Cu6Hg3As4S12 (R3), +1.5% uniaxial strain along [0001] by MACE-MPA-0+D3(BJ) (machine-learned potential) (remark: without LO-TO splitting) -> highest optical phonon frequency at Γ 355 cm^-1
Li₂Ce (#227) by SevenNet-l3i5 (machine-learned potential) (remark: without LO-TO splitting) -> highest optical phonon frequency at Γ 421 cm^-1
PtCuAl3 (P3m1), +1% biaxial strain in the (0001) plane by r2SCAN (remark: without LO-TO splitting) -> highest optical phonon frequency at Γ 378 cm^-1
wurtzite AlN (P63mc), -0.75% uniaxial strain along [11-20] by PBE (remark: without LO-TO splitting) -> highest optical phonon frequency at Γ 710 cm^-1; vs experiment: AlN (F-43m): highest zone-centre phonon = 646 cm⁻¹ (film, infrared spectroscopic ellipsometry)
TaNbP₂ (#187), at 16 GPa by r2SCAN (remark: without LO-TO splitting) -> highest optical phonon frequency at Γ 440 cm^-1
scandium fluoride (ScF₃) (#221) by revPBE (remark: without LO-TO splitting) -> highest optical phonon frequency at Γ 406 cm^-1; vs experiment: highest zone-centre phonon = 520 cm⁻¹ (powder, infrared absorption band)
RuCuAl₄ (#129), (001) in-plane biaxial strain of +2%, no out-of-plane cell relaxation by PBE (remark: without LO-TO splitting) -> highest optical phonon frequency at Γ 312 cm^-1
H₂CdO₂, isolated sheet by PBEsol (remark: without LO-TO splitting) -> highest optical phonon frequency at Γ 3771 cm^-1
2H-WS2 (P63/mmc) by rVV10 (remark: without LO-TO splitting) -> highest optical phonon frequency at Γ 418 cm^-1; vs experiment: highest zone-centre phonon = 438 cm⁻¹ (at 300 K, by infrared reflectance, on a pressed pellet)
BaCaZr2O6 (Fm-3m) by PBEsol (remark: without LO-TO splitting) -> highest optical phonon frequency at Γ 839 cm^-1
CsCl-type ruthenium monosilicide by PBEsol (remark: without LO-TO splitting) -> highest optical phonon frequency at Γ 240 cm^-1
B₁₃Si₂ (#166) by PBE (remark: without LO-TO splitting) -> highest optical phonon frequency at Γ 999 cm^-1
WMo4C5 (Amm2) by MACE-MPA-0 (machine-learned potential) (remark: without LO-TO splitting) -> highest optical phonon frequency at Γ 585 cm^-1
VNbC₂ (#187), (0001) in-plane biaxial strain of -3% by PBEsol (remark: without LO-TO splitting) -> highest optical phonon frequency at Γ 712 cm^-1
wurtzite gallium arsenide, (101̄0) in-plane biaxial strain of +2% by GFN1-xTB (tight binding) (remark: without LO-TO splitting) -> highest optical phonon frequency at Γ 212 cm^-1; vs experiment: GaAs (P63mc): highest zone-centre phonon = 267 cm⁻¹ (nanostructure, Raman scattering at room temperature)
CsLuC₂O₆ (#15) by PBEsol (remark: without LO-TO splitting) -> highest optical phonon frequency at Γ 1518 cm^-1